At the DFT (PBEsol) level, ordered Zn₀.₇₅Cd₀.₂₅O₂ (No. 148) shows an atomic volume of 10.2 A^3/atom.

According to r2SCAN meta-GGA, AuRhS₂ (No. 166) has an atomic volume of 19.0 A^3/atom.

At the HSE12 level, ordered Fr₃OI₀.₅Br₀.₅ (No. 187) shows an atomic volume of 43.0 A^3/atom.

According to HSE06 hybrid DFT, Ir₄Sn₃Pb₅ (No. 215) has an atomic volume of 23.0 A^3/atom.

According to SevenNet-l3i5 (machine-learned potential), Ca₂O₂Br₃ (No. 12) has an atomic volume of 28.2 A^3/atom.

At the r2SCAN meta-GGA level, Cd₆S₅Se (No. 156) shows an atomic volume of 25.9 A^3/atom.

According to B3PW91, Rb₂ZrClI₂Br₃ (No. 42) has an atomic volume of 40.3 A^3/atom.

At the mBEEF level, LaTi2Rh2 (Fmmm) shows an atomic volume of 19.6 A^3/atom.

According to optB86b-vdW, AgCNS (No. 15) (remark: doubtful: it relaxed to a cell whose proportions differ from the given one's by over 8%) has an atomic volume of 17.3 A^3/atom. Experimentally, AgCNS (C2/c) has a volume of 17.71 Å³/atom (diffraction).

According to r2SCAN meta-GGA, Ca2LaNbO6 (R3) (at 16 GPa) has an atomic volume of 12.8 A^3/atom.

According to DFT (PBEsol), ordered CaSe₀.₈Te₀.₂ (No. 87) ((001) in-plane biaxial strain of -1%) has an atomic volume of 26.0 A^3/atom.

At the MS-PBEl level, FePtRhGe (No. 216) shows an atomic volume of 13.9 A^3/atom.

According to DFT-LDA, TiCl₄ (No. 121) has an atomic volume of 25.4 A^3/atom. In experiments on TiCl4 (P21/c), the volume is 29.62 Å³/atom (150 K, diffraction).

According to DFT (PBEsol), Y₂PtAu (No. 123) (remark: doubtful: two programs disagree under PBEsol) has an atomic volume of 21.5 A^3/atom.

According to PET-OMat-S (machine-learned potential), ordered Hg₀.₄Cd₀.₆S₀.₄Te₀.₆ (No. 160) has an atomic volume of 32.4 A^3/atom.

At the MACE-MPA-0 (machine-learned potential) level, ordered CdSe₀.₂₅Te₀.₇₅ (No. 166) shows an atomic volume of 27.6 A^3/atom.

At the MACE-MPA-0+D3(BJ) (machine-learned potential) level, La₂PdZnO₆ (No. 148) shows an atomic volume of 12.5 A^3/atom.

At the PET-OMAD-S (machine-learned potential) level, CaBiBS₄ (No. 12) shows an atomic volume of 22.4 A^3/atom.

According to HISS+SOC, CaPtSiN (No. 129) has an atomic volume of 15.7 A^3/atom.

According to CHGNet 0.3.0 (machine-learned potential), kotulskite (PdTe) (No. 194) has an atomic volume of 22.0 A^3/atom. Measurements on it find a volume of 21.17 Å³/atom (diffraction).

According to r2SCAN meta-GGA, PbZn4SSe4 (R3m) has an atomic volume of 24.6 A^3/atom.

According to HSE06+D3(BJ), ordered HfS₁.₅Se₀.₅ (No. 164) has an atomic volume of 21.9 A^3/atom.

At the r2SCAN meta-GGA level, HfTiZrPd (No. 99) shows an atomic volume of 19.0 A^3/atom.

According to PET-OMat-S (machine-learned potential), ordered Zn₀.₅Cd₀.₅Ga₂O₄ (No. 216) has an atomic volume of 11.4 A^3/atom.

According to DFT (PBEsol), Ga2B2P3Sb (R3m) has an atomic volume of 17.3 A^3/atom.

At the BEEF-vdW level, Tl₂GeClBr₃ (No. 71) shows an atomic volume of 36.3 A^3/atom.

According to LAK, NaNO₂ (No. 38) has an atomic volume of 12.3 A^3/atom. Experiment gives NaNO2 (Imm2) a volume of 13.00 Å³/atom (30 K, diffraction).

According to rVV10, chloromagnesite (MgCl₂) has an atomic volume of 22.3 A^3/atom. Experimentally, it has a volume of 21.88 Å³/atom (diffraction).

According to r2SCAN+D3(BJ)-ATM, ordered Rb₀.₇₅K₀.₂₅I (No. 65) has an atomic volume of 47.9 A^3/atom.

At the HSE06 hybrid DFT level, BaTiRhP₂ (No. 22) shows an atomic volume of 20.5 A^3/atom.

At the HSE06 hybrid DFT level, ScPtNiZn (F222) shows an atomic volume of 14.7 A^3/atom.

At the DFT (PBEsol) level, Ti₄Zr₄BiSb₃ (No. 38) shows an atomic volume of 20.6 A^3/atom.